Computed values

[DFT (PBE)] ZrCuPb2 (space group P4/nmm): volume = 22.1 Å³/atom
[DFT (PBE)] Ga3AlP2As2 (space group Cm), +1.5% uniaxial strain along [001]: volume = 22.4 Å³/atom
[PET-OMat-S (machine-learned potential)] FeIr3Ni2 (space group P3m1): volume = 12.9 Å³/atom
[DFT (PBEsol)] In2Al2AsSb3 (space group Pmm2), biaxially strained by -0.8% in the (100) plane: volume = 29.8 Å³/atom
[AM05] Ag2In2Bi (space group Cm): volume = 22.7 Å³/atom
[PET-MAD-S 1.6+D3(BJ) (machine-learned potential)] Na2ZrMoO6 (space group R3): volume = 11.9 Å³/atom
[DFT (PBEsol)] t-ZrO2, 2 GPa: volume = 11.0 Å³/atom [experiment: ZrO2 (P42/nmc) at ambient pressure: volume 11.16 Å³/atom (diffraction)]
[DFT (PBEsol)] BaSrZr2O6 (space group P4/mmm): volume = 14.4 Å³/atom